When copper incorporated on the zinc sublattice in monoclinic Ir1 O5 Sr1 Zn1 (C2/c) (on 1 of 4 sublattice sites) is calculated with PBEsol, the density of states within about 0.4 eV of the Fermi level is 0.638 states/eV per atom, the spin polarisation near the Fermi level is 1.12 %, the net spin moment of the cell is 3.9 μB and the largest spin moment on one atom is 0.377 μB.
When boron incorporated on the carbon sublattice in hexagonal C1 Ti1 Zr2 (P-6m2) (on 1 of 8 sublattice sites) is calculated with HSE06 (remark: doubtful: the average over energy may be far from the value at the Fermi level itself, and can even change the other way), the density of states within about 0.4 eV of the Fermi level is 0.515 states/eV per atom.
We ran r2SCAN+rVV10 on antimony incorporated on the tin sublattice (site 2 of 3) in trigonal Sn5 Te7 (P-3m1) (on 1 of 15 sublattice sites) and found that its density of states within about 0.4 eV of the Fermi level is 0.472 states/eV per atom.
When a neutral titanium monovacancy (site 2 of 5) in monoclinic C4 Ti5 V3 (Cm) (36 atoms per supercell) is calculated with r²SCAN, the density of states within about 0.4 eV of the Fermi level is 0.729 states/eV per atom.
We ran r2SCAN+SOC on yttrium incorporated on the tungsten sublattice in monoclinic tungsten diphosphide (C2/m) (on 1 of 12 sublattice sites) and found that its density of states within about 0.4 eV of the Fermi level is 0.316 states/eV per atom.
When tetragonal nickel monogermanide (P4/nmm) is calculated with PBEsol, the density of states within about 0.4 eV of the Fermi level is 0.339 states/eV per atom.
We ran r²SCAN on neutral boron at an interstitial site in tetragonal Mg1 Rh3 Ti2 (P4/mmm) (24 atoms per supercell) and found that its density of states within about 0.4 eV of the Fermi level is 0.567 states/eV per atom.
When L12 trinickel aluminide is calculated with rev-vdW-DF2, the density of states within about 0.4 eV of the Fermi level is 0.960 states/eV per atom, the spin polarisation near the Fermi level is -22.62 % and the largest spin moment on one atom is 0.237 μB. Measurements on it find an ordered moment of 0.075 μB (cubic Cu3Au type (L1_2), for Ni, magnetisation).
We ran HSE06 on AuCu2 (I41/amd) and found that its density of states within about 0.4 eV of the Fermi level is 0.212 states/eV per atom.
When vanadium incorporated on the titanium sublattice (site 2 of 2) in orthorhombic Bi4 Ca1 Ti3 (Fmmm) (on 1 of 12 sublattice sites) is calculated with r²SCAN, the density of states within about 0.4 eV of the Fermi level is 0.442 states/eV per atom.
We ran r2SCAN+D3(BJ)-ATM+SOC on a neutral gold monovacancy in orthorhombic Au1 Ca1 (Cmcm) (24 atoms per supercell) and found that its density of states within about 0.4 eV of the Fermi level is 0.526 states/eV per atom.
We ran r²SCAN on tetragonal As2 Ir1 La1 Pd1 (P4/nmm) and found that its density of states within about 0.4 eV of the Fermi level is 0.418 states/eV per atom.